Simulation summary

| compound | space group | case | lab value | theory | remark | ΔEf [eV/atom] |
|---|---|---|---|---|---|---|
| Hf3TiC2O2 | P-3m1 | - | - | SevenNet-l3i5 (machine-learned potential) | - | -1.7 |
| MoCo3 | I4/mmm | - | MoCo3 (P63/mmc): formation enthalpy = -21.2 kJ/mol (298 K, solid-electrolyte emf data) | PET-OMat-S (machine-learned potential) | - | 0.0 |
| Sn3SSeTe | #5 | C2 order with 71% unlike pairs | - | GGA-PBEsol | doubtful: it relaxed to a cell whose proportions differ from the given one's by over 8% | -0.4 |
| IrCo6Ag5 | Cmmm | - | - | GGA-PBEsol | - | 0.4 |
| CdCrRh2 | P4/mmm | - | - | AM05 | - | -0.1 |
| PtAg3 | #194 | started as P63/mmc | - | WC | doubtful: it includes the strain energy of another functional's geometry | 0.2 |
| Sb3S3O | P63/m | - | - | MACE-MPA-0 (machine-learned potential) | - | -0.5 |
| CuInSn2O6 | #146 | - | - | SCAN+rVV10 | doubtful: it includes the strain energy of another functional's geometry | -1.6 |